DFT results

hybrid DFT (HSE06) predicts that KAuSi2 (P4/mmm) has a density of 2.838 g/cm³, a mean distance to the nearest neighbour of 2.538 Å, a lattice constant a of 5.049 Å, a lattice constant c of 6.709 Å and a mean distance from the Si site to its first shell of neighbours of 2.055 Å. DFT (PBEsol) gives ErCu4Zn (F-43m) a density of 9.535 g/cm³, a mean distance to the nearest neighbour of 2.593 Å, a lattice constant a of 6.974 Å and a mean distance from the Er site to its 16 nearest neighbours of 2.925 Å. r2SCAN+D3(BJ) predicts that Hf2PtSeS3Te2 (Cm) has a density of 7.492 g/cm³, a mean distance to the nearest neighbour of 2.552 Å, a lattice constant a of 18.66 Å, a lattice constant b of 3.737 Å, a lattice constant c of 6.257 Å and a β of the conventional cell of 93.23 °. DFT (r2SCAN) gives Zr3RuAl3Sn2 (P-62m) a density of 6.561 g/cm³, a mean distance to the nearest neighbour of 2.674 Å, a lattice constant a of 7.006 Å, a lattice constant c of 4.127 Å and a mean distance from the Zr site to its 11 nearest neighbours of 3.094 Å. DFT (PBEsol) predicts that CsLi2N (P1) has a density of 3.269 g/cm³, a mean distance to the nearest neighbour of 2.209 Å, a lattice constant a of 3.826 Å, a lattice constant b of 3.826 Å, a lattice constant c of 5.586 Å and a mean distance from the Li site to its first shell of neighbours of 1.901 Å. DFT (r2SCAN) gives Pb2SiGe3 (P3m1) a density of 6.496 g/cm³, a mean distance to the nearest neighbour of 2.589 Å, a lattice constant a of 4.280 Å, a lattice constant c of 10.64 Å and a mean distance from the Pb site to its 4 nearest neighbours of 2.685 Å. DFT (r2SCAN) predicts that Fe4Pd3Pt (C222) has a density of 11.09 g/cm³, a mean distance to the nearest neighbour of 2.658 Å, a lattice constant a of 5.317 Å, a lattice constant b of 7.813 Å, a lattice constant c of 5.318 Å and a mean distance from Pt to its 12 nearest neighbours of 2.693 Å. DFT (PBEsol) predicts that SrAg2Sn3 (P6/mmm) has a density of 7.105 g/cm³, a mean distance to the nearest neighbour of 3.010 Å, a lattice constant a of 6.311 Å, a lattice constant c of 4.469 Å and a mean distance from the Sr site to its 18 nearest neighbours of 3.792 Å. HSE06+D3 gives CaAsS3 (R-3) a density of 2.722 g/cm³, a mean distance to the nearest neighbour of 2.293 Å, a lattice constant a of 6.623 Å, a lattice constant c of 20.34 Å and a mean distance from As to its 4 nearest neighbours of 2.214 Å. DFT (r2SCAN) gives TiVNb2O8 (Immm) a density of 5.145 g/cm³, a mean distance to the nearest neighbour of 1.983 Å, a lattice constant a of 6.052 Å, a lattice constant b of 6.587 Å, a lattice constant c of 6.682 Å and a mean distance from V to its 6 nearest neighbours of 2.029 Å. DFT (r2SCAN) gives Sc2Co3Ir3B4 (Cmmm) a density of 10.58 g/cm³, a mean distance to the nearest neighbour of 2.241 Å, a lattice constant a of 5.208 Å, a lattice constant b of 8.837 Å, a lattice constant c of 6.046 Å and a mean distance from Ir to its 4 nearest neighbours of 2.132 Å. DFT (r2SCAN) predicts that YRh2Ga2C (Fmmm) has a density of 7.395 g/cm³, a mean distance to the nearest neighbour of 2.222 Å and a mean distance from Ga to its nearest neighbour of 1.915 Å. DFT (r2SCAN) predicts that MgCd2Se2Te (Cmc21) has a density of 4.940 g/cm³, a mean distance to the nearest neighbour of 2.650 Å, a lattice constant a of 4.399 Å, a lattice constant b of 22.84 Å, a lattice constant c of 7.156 Å and a mean distance from the Cd site to its 4 nearest neighbours of 2.740 Å. DFT (r2SCAN) predicts that CaTi2S5 (C2) has a density of 2.845 g/cm³, a mean distance to the nearest neighbour of 2.354 Å, a lattice constant a of 20.16 Å, a lattice constant b of 4.809 Å, a lattice constant c of 10.90 Å and a β of the conventional cell of 101.0 °. When SrPdAs (P63/mmc) is measured, a = 4.242, c = 9.01 Å (295 K, powder XRD). DFT (r2SCAN) gives SrPdAs (P63/mmc) a density of 6.257 g/cm³, a mean distance to the nearest neighbour of 2.762 Å, a lattice constant a of 4.281 Å, a lattice constant c of 8.994 Å and a mean distance from the Pd site to its 3 nearest neighbours of 2.472 Å. r2SCAN+rVV10 predicts that HfMoSe4 (C2/m) has a density of 6.947 g/cm³, a mean distance to the nearest neighbour of 2.604 Å, a lattice constant a of 13.72 Å, a lattice constant b of 3.706 Å, a lattice constant c of 6.211 Å and a β of the conventional cell of 116.7 °. When LaAs2 (high-temperature LaAs2 type (above 750 C), C2/c) is measured, the density is 6.389 g/cm³ (B2/b setting, gamma = 135.16 deg, X-ray diffraction). DFT (PBEsol) gives LaAs2 (P21/m) a density of 6.815 g/cm³, a mean distance to the nearest neighbour of 2.854 Å, a lattice constant a of 4.140 Å, a lattice constant b of 4.131 Å, a lattice constant c of 8.477 Å and a β of the conventional cell of 104.0 °. DFT (r2SCAN) predicts that CaNiAlSi2 (I-4m2) has a density of 3.683 g/cm³, a mean distance to the nearest neighbour of 2.540 Å, a lattice constant a of 3.979 Å, a lattice constant c of 10.36 Å and a mean distance from the Ni site to its 4 nearest neighbours of 2.429 Å. DFT (r2SCAN) predicts that Ga3AlN3P (P3m1) has a density of 4.847 g/cm³, a mean distance to the nearest neighbour of 1.975 Å, a lattice constant a of 3.329 Å, a lattice constant c of 11.04 Å and a mean distance from the Ga site to its first shell of neighbours of 2.002 Å. DFT (PBEsol) predicts that Y2AgAu (Fm-3m) has a density of 8.868 g/cm³, a mean distance to the nearest neighbour of 3.085 Å, a lattice constant a of 7.124 Å, a mean distance from Ag to its 8 nearest neighbours of 3.085 Å and a mean distance from Au to its 8 nearest neighbours of 3.085 Å. DFT (r2SCAN) predicts that Sr2Cu2CdO2Se2 (I4/mmm) has a density of 6.137 g/cm³, a mean distance to the nearest neighbour of 2.432 Å, a lattice constant a of 4.272 Å, a lattice constant c of 17.93 Å and a mean distance from the Cd site to its 4 nearest neighbours of 2.136 Å. r2SCAN+rVV10 predicts that ZrSn2SSe5 (P3m1) has a density of 5.467 g/cm³, a mean distance to the nearest neighbour of 2.678 Å, a lattice constant a of 3.786 Å, a lattice constant c of 18.48 Å and a mean distance from the Zr site to its 6 nearest neighbours of 2.691 Å. DFT (r2SCAN) predicts that PdTeSe (P21/m) has a density of 7.627 g/cm³, a mean distance to the nearest neighbour of 2.601 Å, a lattice constant a of 5.115 Å, a lattice constant b of 3.921 Å, a lattice constant c of 6.806 Å and a β of the conventional cell of 93.03 °. DFT (r2SCAN) predicts that NbGaBr6 (R-3) has a density of 4.211 g/cm³, a mean distance to the nearest neighbour of 2.597 Å, a lattice constant a of 6.822 Å, a lattice constant c of 18.84 Å and a mean distance from the Br site to its first shell of neighbours of 2.535 Å. hybrid DFT (HSE06) gives CsRb3Mg4Bi4 (I4mm) a density of 4.965 g/cm³, a mean distance to the nearest neighbour of 3.267 Å, a lattice constant a of 7.054 Å, a lattice constant c of 17.78 Å, a mean distance from Cs to its 13 nearest neighbours of 4.094 Å and a mean distance from Rb to its 13 nearest neighbours of 4.071 Å. DFT (r2SCAN) gives CaPdAuGa2 (I-4m2) a density of 8.167 g/cm³, a mean distance to the nearest neighbour of 2.690 Å, a lattice constant a of 4.422 Å, a lattice constant c of 10.04 Å and a mean distance from the Au site to its 4 nearest neighbours of 2.543 Å. hybrid DFT (HSE06) gives Ga5Al3Sb7As (Pm) a density of 4.975 g/cm³, a mean distance to the nearest neighbour of 2.614 Å, a lattice constant a of 10.55 Å, a lattice constant b of 4.311 Å, a lattice constant c of 10.56 Å and a β of the conventional cell of 109.4 °. DFT (r2SCAN) predicts that In3PAsSb (P3m1) has a density of 5.328 g/cm³, a mean distance to the nearest neighbour of 2.636 Å, a lattice constant a of 4.376 Å, a lattice constant c of 10.75 Å and a mean distance from the In site to its 4 nearest neighbours of 2.685 Å. DFT (r2SCAN) predicts that MgBePb2P4 (I-4) has a density of 5.040 g/cm³, a mean distance to the nearest neighbour of 2.348 Å, a lattice constant a of 5.690 Å, a lattice constant c of 11.63 Å and a mean distance from the Pb site to its 4 nearest neighbours of 2.627 Å. DFT (r2SCAN) predicts that Mg2YFe2 (I4/mmm) has a density of 4.177 g/cm³, a mean distance to the nearest neighbour of 2.577 Å, a lattice constant a of 4.143 Å, a lattice constant c of 11.54 Å and a mean distance from the Fe site to its 5 nearest neighbours of 2.633 Å. DFT (r2SCAN) predicts that CdSc2O4 (Fd-3m) has a density of 4.857 g/cm³, a mean distance to the nearest neighbour of 2.129 Å, a lattice constant a of 8.997 Å and a mean distance from Sc to its 6 nearest neighbours of 2.119 Å. DFT (r2SCAN) predicts that Li3Zr3Pd2PtGa3 (Imm2) has a density of 8.057 g/cm³, a mean distance to the nearest neighbour of 2.722 Å, a lattice constant a of 4.457 Å, a lattice constant b of 13.37 Å, a lattice constant c of 6.304 Å and a mean distance from Pt to its 8 nearest neighbours of 2.736 Å.